Calculated properties

Crystal & Symmetry & Case & Method & Remark & Result & experiment \\
\hline
orthorhombic AuLaBaS₂Se & Cmcm & - & r2SCAN+D4 & - & ΔE_f -1.9 eV per atom & - \\
tetragonal TiGe₂ & I4/mmm & - & rMS-RPBEl & - & calculated energy band gap 0.0 eV & TiGe2 (Fddd): band gap = 0 eV (metallic, no gap) \\
rhombohedral TlLi₂AsCl₆ & R-3 & - & GGA-PBEsol & - & harmonic average of the effective mass of holes over crystal directions 0.678 m0; Hill shear modulus 9.61 GPa; Young's modulus E in the Hill approximation 24.58 GPa; elastic modulus C11 38.53 GPa; elastic modulus C12 11.76 GPa & - \\
tetragonal Cd₄AsPAt₂ & I-4 & - & r2SCAN-L & - & ΔE_f -0.4 eV per atom & - \\
monoclinic PtSrBaO₃ & C2/m & - & MACE-MPA-0 (machine-learned potential) & - & atomic volume 17 Å³/atom & - \\
orthorhombic PdTa₂ & Fmmm & - & r²SCAN & - & atomic volume 17 Å³/atom & - \\
monoclinic LiSO₃F & C2/m & (001) in-plane biaxial strain of -0.75% & HSE06+D3(BJ) & - & calculated minimum vertical band gap 8.222 eV; energy difference ΔE with respect to the unstrained lattice 0.249 meV per atom; direction-averaged in-plane stress σ_ip (positive for tension) -0.411 GPa & - \\
rhombohedral ordered Cs₁.₅Li₁.₅As & R-3m & - & GGA-PBEsol & - & lowest zone-center optical phonon frequency (negative if imaginary) 35.27 cm-1; average ε_∞ 6.300; orientationally averaged refractive index in the long-wavelength limit 2.510 & - \\
hexagonal BiBa₂Li₂As & P-6m2 & - & PET-OMat-S+D3(BJ) (machine-learned potential) & - & lowest zone-center optical phonon frequency (negative if imaginary) 61.35 cm-1; directionally averaged lattice thermal conductivity κ_L at room temperature 1.342 W/(m·K); κ_L (⊥ c, 300 K) 1.442 W/(m·K); phonon thermal conductivity along the c-axis at room temperature 1.144 W/(m·K); directionally averaged lattice thermal conductivity at room temperature without isotope scattering 1.364 W/(m·K) & - \\
hexagonal AlMo₂WC₂ & P6₃/mmc & - & LAK & - & calculated energy band gap 0.0 eV & - \\
monoclinic Y₅Si₂O₁₂ & C2/m & - & r²SCAN & - & volumetric mass density 4.985 g/cm^3; ⟨d_NN⟩ 2.011 angstrom; lattice constant a 12.06 angstrom; lattice parameter b 5.582 angstrom; c-axis lattice parameter 7.172 angstrom; conventional-cell β 107.1 ° & - \\
LaAuZn2Ga & F222 & - & GGA-PBEsol & doubtful: the k-mesh, or the interpolation on it, may be too coarse & lattice constant a 6.125 angstrom; lattice parameter b 6.132 angstrom & - \\
cubic CuAgIrTi & F-43m & - & rMS-RPBEl & - & electronic DOS in a window of about ±0.2 eV centered on the Fermi energy 0.606 states/eV per atom; ⟨v_F⟩ 4.361 10⁵ m/s & - \\
Ga4AsP3 & P-43m & - & r2SCAN+D3(BJ) & - & enthalpy of mixing ΔH_mix from the F-43m end members GaP and GaAs 5.376 meV per atom & - \\
monoclinic ordered Ta₀.₂₅Nb₀.₇₅As & C2 & - & r²SCAN & - & Hill shear modulus 98.01 GPa; Young's modulus E in the Hill approximation 248.0 GPa; maximum zone-centre vibrational frequency of the computational cell 287.4 cm-1; enthalpy of mixing ΔH_mix from the I41md end members NbAs and TaAs -1.644 meV per atom; polycrystalline Poisson's ratio ν (Hill average) 0.265; polycrystalline P-wave velocity 5.839 km/s & - \\
SiTeS4 & P2/m & - & MVS & - & harmonic average of the effective mass of holes over crystal directions 0.349 m0 & - \\
tetragonal ordered SrSe₀.₈Te₀.₂ & I4/m & - & r2SCAN0 & - & calculated energy band gap 3.9 eV & - \\
trigonal ordered Sn₀.₅Ge₀.₅ & P-3m1 & under 2 GPa & r²SCAN & - & atomic volume 28 Å³/atom & - \\
tetragonal Ti₂SnCGe₂ & I-4m2 & with the lattice vectors of SnSi₂CGe₂ & GGA-PBEsol & - & ⟨d_NN⟩ 2.245 angstrom; avg. NN distance at the Ti site (2 neighbors) 1.977 angstrom & - \\
AgCdGaSe3 & Cm & on the lattice of AgCdInSe3 & HSE12 & - & calculated minimum vertical band gap 1.020 eV & - \\
rhombohedral PbBrI & R-3m & (0001) in-plane biaxial strain of -1% & r2SCAN+D3(BJ) & - & calculated energy band gap 2.4 eV & - \\
B1 ScN & - & (110) in-plane biaxial strain of +1.5% & PET-OMat-S (machine-learned potential) & - & atomic volume 12 Å³/atom & unstrained ScN (Fm-3m): volume = 11.46 Å³/atom (diffraction) \\
hexagonal VB₂ & P6₃/mmc & - & GGA-PBEsol & - & atomic volume 8 Å³/atom & VB2 (P6/mmm): volume = 7.82 Å³/atom (diffraction) \\
monoclinic Ga₂In₂S₃Te & Cm & - & r2SCAN+D3(BJ) & - & atomic volume 26 Å³/atom & - \\